DFT results

formula  symmetry  case  method  remark  result  lab value
monoclinic Y2VIr2Rh  C2/m  -  r2SCAN  -  crystallographic density Dx 11.18 g/cm^3; average distance from each atom to its closest neighbor 2.670 Å; a 8.514 Å; cell length b 5.585 Å; c lattice constant 5.111 Å; β angle of the conventional unit cell 118.9 °  -
Ag2Au2AsF  Fdd2  -  SevenNet-l3i5 (machine-learned potential)  without LO-TO splitting  highest-frequency Γ mode without LO–TO splitting 201 cm^-1  -
monoclinic Y2Cu2O5  C2/m  (100) surface, thickness t = 11.5 Å  HSE06  doubtful  WF 4.92 eV  -
Heusler HfNi2Al  -  (110) surface, thickness t = 10.6 Å  TM  doubtful: it includes the strain energy of another functional's geometry  surface energy per unit area 2.22 J m-2  -
tetragonal MgMnCu2S4  I-42m  (100) surface, thickness t = 5.3 Å  r2SCAN  -  magnetic moment per atom 0.38 μB per atom  -
orthorhombic Ca2PdAu3Ga4  C222  Cd_Au (4-fold site), 1 in every 9 substituted  r2SCAN  -  a 6.031 Å; cell length b 6.134 Å; c lattice constant 10.80 Å; change in cell volume per atom 0.792 %  -
ilmenite-type MgGeO3  R-3  W substituting for Ge, 1 in 8  HSE06  doubtful: it includes the strain energy of another functional's geometry  energy of substitution 1.30 eV  -
Co5Ni2  C2/m  -  r2SCAN  -  formation energy per atom -0.02 eV per atom  -
Ti2MoC3  Pnma  (001) surface, 9.1 Å film  r2SCAN  -  average distance from each atom to its closest neighbor 2.080 Å; distance between the top and bottom atomic planes of the slab 7.776 Å; shortest interatomic contact 1.984 Å  -
stishovite (SiO2)  P42/mnm  Cd substituting for Si, 1 in 16  optB86b-vdW  doubtful: it includes the strain energy of another functional's geometry  energy of substitution 10.46 eV  -
monoclinic Sn2Ge4SeTe5  Pm  -  HSE06  -  calculated widest band gap in the vicinity of the Fermi level 0.342 eV; calculated electronic gap between occupied and empty levels 0.342 eV  -
tetragonal BP  P4_2/mnm  -  PBEsol  -  volume per atom 12.2 Å³ per atom  BP (F-43m): volume 11.68 Å³/atom (diffraction)
orthorhombic ordered Hg0.25Zn0.75O  Pmn2_1  F_O (site 2 of 3), 1 in every 16 substituted  r2SCAN+D3(BJ)  -  calculated widest band gap in the vicinity of the Fermi level 0.750 eV; calculated electronic gap between occupied and empty levels 0.000 eV  -
rhombohedral Mn2Cr3GaS8  R-3m  -  PBEsol  -  highest spin magnetic moment among all atomic sites 3.875 μB  -
tetragonal RuNi6Zn  P4/mmm  -  PBEsol+DMFT  -  long-time d-shell moment in the paramagnet (maximum over sites) 0.411 μB; largest instantaneous d-shell moment m_inst 1.564 μB  -
monoclinic ordered Cd0.2Hg0.8S  Cm  (010) surface, thickness t = 6.2 Å  PBEsol  -  E_vac − E_CBM 4.58 eV  -
orthorhombic Zn2NBr  Pna2_1  (100) surface, thickness t = 9.3 Å  PBEsol  -  average distance from each atom to its closest neighbor 1.995 Å; distance between the top and bottom atomic planes of the slab 7.671 Å; shortest interatomic contact 1.809 Å  -
rhombohedral GaAl5Sb6  R3  neutral v_Al (site 1 of 3), 48-atom supercell, referenced to the pure elements  PBEsol  -  defect formation enthalpy ΔHf 2.41 eV  -
Ba2TaO4  I4/mmm  -  SevenNet-0 (machine-learned potential)  without LO-TO splitting  highest-frequency Γ mode without LO–TO splitting 452 cm^-1  -
tetragonal LaSc2In3  P4/mmm  (101) surface, thickness t = 10.3 Å  r2SCAN  -  density of states within about 0.2 eV of the Fermi energy 0.746 states/eV per atom  -
orthorhombic BaCaSi  Pnma  (010) surface, thickness t = 10.0 Å  r2SCAN  -  E_vac − E_CBM 2.11 eV  -
orthorhombic Ga5NAs4  Imm2  (100) surface, thickness t = 3.8 Å  HSE06  -  calculated VBM–CBM gap 2.65 eV  -
tetragonal Sr2SnO4  P4_2/ncm  Y_Sr, 1 in every 8 substituted  SevenNet-l3i5+D3(BJ) (machine-learned potential)  -  energy of substitution -0.56 eV  -
wolframite-type InVO4  P2/c  P substituting for In, 1 in 4  sX-LDA  -  calculated electronic gap between occupied and empty levels 2.564 eV; total magnetization of the cell 2 μB; highest spin magnetic moment among all atomic sites 1.937 μB  -